| compound | symmetry | case | method | remark | mean atomic volume [Å3/atom] | observed |
|---|---|---|---|---|---|---|
| rock-salt SSc | Fm-3m | - | DFT-PBE | - | 17.8 | volume = 17.23 Å³/atom (diffraction) |
| α-BeCl2 | - | - | PBE+D3 | - | 23.0 | volume = 22.58 Å³/atom (diffraction) |
| AuInSn3 | Cc | -1% uniaxial strain along [001] | PET-OMat-S (machine-learned potential) | - | 26.1 | - |
| Pb2TiHfO6 | Pmm2 | -3% biaxial strain in the (001) plane | optB88-vdW | - | 13.7 | - |
| As2Ni2Sr | P4/nmm | - | DFT-PBEsol | - | 16.8 | - |
| MnGeN2 | P3m1 | -1% biaxial strain in the (0001) plane | DFT-PBE | not the ground state | 11.1 | - |
| GaIMgSe2 | P2/m | - | DFT-PBE | - | 28.9 | - |
| GeO2 | I-4m2 | +2% biaxial strain in the (100) plane | DFT (LDA) | - | 16.6 | unstrained GeO2 (P42/mnm): volume = 9.23 Å³/atom (diffraction) |
| Ag2Cu2Al | R3m | +1.2% uniaxial strain along [0001] | DFT-PBEsol | - | 14.4 | - |
| Gd3Pd2Si3 | Cmcm | - | PBE+U | - | 20.2 | - |
| CoNi3Si8 | Pm-3m | - | MACE-MPA-0 (machine-learned potential) | - | 13.3 | - |
| BaBi2Mn2 | I4/mmm | - | PET-OMat-S (machine-learned potential) | doubtful: it relaxed to a cell whose proportions differ from the given one's by over 8% | 29.3 | - |
| cubic BaO3Ti | Pm-3m | - | revTPSS | - | 13.0 | volume = 12.89 Å³/atom (diffraction) |
| BeIn2P2S | P-6m2 | - | DFT-PBE | - | 23.3 | - |
| InGa3As4 | Amm2 | +4.5% biaxial strain in the (001) plane | DFT-r2SCAN | - | 25.3 | - |
| MnNiO6V2 | P-1 | - | PBE+U | - | 10.2 | - |